DFT results

We ran PET-OMAD-S (machine-learned potential) on tetragonal W2B (space group I4/mcm) (uniaxial [100] strain of +4.5%) (remark: without LO-TO splitting) and found that its highest Γ-point phonon frequency is 548 1/cm.
When GaB2P2Sb (space group P3m1) is calculated with DFT (r2SCAN), the lowest Γ-point phonon frequency excluding acoustic modes (imaginary reported as negative) is 90.21 1/cm, the directionally averaged lattice thermal conductivity κL at room temperature is 60.90 W m-1 K-1, the lattice thermal conductivity κ⊥ (normal to c) at room temperature is 65.98 W m-1 K-1, the c-axis phonon thermal conductivity κph at room temperature is 50.73 W m-1 K-1 and the average lattice thermal conductivity of the isotopically pure crystal at room temperature is 67.34 W m-1 K-1.
When rhombohedral BeCd3Te3Se (space group R3m) is calculated with DFT-PBEsol, the mh* (harmonic average over directions) is 0.324 mₑ, the Hill-averaged shear modulus GH is 18.30 GPa, the E_Hill is 48.68 GPa, the maximum phonon frequency at Γ (simulation cell) is 418.6 1/cm, the mixing enthalpy with respect to P-43m BeCd3Se4 and P-43m BeCd3Te4 is 11.84 meV atom⁻¹ and the νH is 0.330.
We ran MACE-MPA-0+D3(BJ) (machine-learned potential) on As2Se3 (space group C2/m) (-1.5% uniaxial strain along [010]) (remark: without LO-TO splitting) and found that its highest Γ-point phonon frequency is 244 1/cm.
We ran DFT (r2SCAN) on hexagonal BaBr2 (uniaxial [1-100] strain of -3%) and found that its calculated direct gap Eg,dir is 4.404 eV.
We ran r2SCAN0 on orthorhombic Rb4AuCl3 (space group Cmmm) and found that its calculated direct gap Eg,dir is 4.943 eV.
When orthorhombic Pb2SrS3 (space group Immm) is calculated with hybrid DFT (HSE06), the volumetric mass density is 6.146 g/cm^3, the average nearest-neighbor distance is 2.993 Å, the length of lattice vector a is 4.240 Å, the b-axis lattice constant is 5.986 Å, the lattice parameter c is 12.74 Å and the average of the 6 shortest interatomic distances from the Pb site is 2.999 Å.
We ran MACE-MPA-0 (machine-learned potential) on Cd2SeTe (space group P3m1) and found that its volume is 33.6 Å³/atom.
We ran DFT (r2SCAN) on monoclinic Na2LiAg2AuC6 (space group C2) and found that its volume is 19.6 Å³/atom.
When MgAl2O4 spinel (uniaxial [111] strain of -1.2%) is calculated with hybrid DFT (HSE06), the calculated band gap is 7.19 eV.
When hexagonal GdTmIn (space group P6_3/mmc) is calculated with DFT (r2SCAN), the formation energy is -0.44 eV/atom.
We ran DFT (LDA) on MgCd2ZnSe4 (space group P-42m) and found that its volume is 25.7 Å³/atom.
When orthorhombic Ti2WAl3 (space group Cmmm) is calculated with DFT (r2SCAN), the volumetric mass density is 6.389 g/cm^3, the average nearest-neighbor distance is 2.707 Å, the length of lattice vector a is 4.046 Å, the b-axis lattice constant is 11.06 Å, the lattice parameter c is 4.186 Å and the average of the 12 shortest interatomic distances from the W site is 2.793 Å.
We ran hybrid DFT (HSE06) on rhombohedral MgBiO3 (space group R-3) (under biaxial strain of -1% in the (10-10) plane) and found that its volume is 13.2 Å³/atom.
We ran PET-OMat-S (machine-learned potential) on orthorhombic MoPt2 (space group Immm) (under biaxial strain of -1.6% in the (100) plane) and found that its volume is 15.1 Å³/atom. As measured, unstrained MoPt2 (Immm) has a volume of 15.06 Å³/atom (diffraction).
When rhombohedral Y2S3 (space group R-3) (lattice parameters set to Sc2S3 values) is calculated with HSE12+SOC, the calculated direct gap Eg,dir is 3.552 eV. Experimentally, unstrained Y2S3 (monoclinic, P21/m) has a band gap of 2.58 eV.
We ran MS2 on WMoO6 (space group R3m) (remark: doubtful) and found that its mh* (harmonic average over directions) is 1.700 mₑ.
When tetragonal CsKPdH2 (space group I4mm) (lattice parameters set to RbKPdH2 values) is calculated with hybrid DFT (HSE06), the calculated direct gap Eg,dir is 2.061 eV.
When Mg3ZnGe2O8 (space group P-3m1) is calculated with DFT (r2SCAN), the formation energy is -2.27 eV/atom.
We ran GAM on yuanjiangite (AuSn) (uniaxial [0001] strain of +0.5%) and found that its lowest Γ-point phonon frequency excluding acoustic modes (imaginary reported as negative) is 49.09 1/cm.
When Zr2Si2TeSe (space group P4mm) is calculated with DFT (r2SCAN) (remark: without LO-TO splitting), the highest Γ-point phonon frequency is 340 1/cm.
When tetragonal LaTi2Ga2 (space group I4/mmm) (lattice parameters set to LaSc2Ga2 values) is calculated with hybrid DFT (HSE06), the net magnetization is 0.63 μB per atom.
When hexagonal CaCo3B2 (space group P6/mmm) is calculated with SevenNet-l3i5 (machine-learned potential) (remark: without LO-TO splitting), the highest Γ-point phonon frequency is 619 1/cm.
We ran HSE06+D3(BJ) on monoclinic Ca2PbBr6 (space group C2/m) (under biaxial strain of +2.4% in the (001) plane) and found that its volume is 33.2 Å³/atom.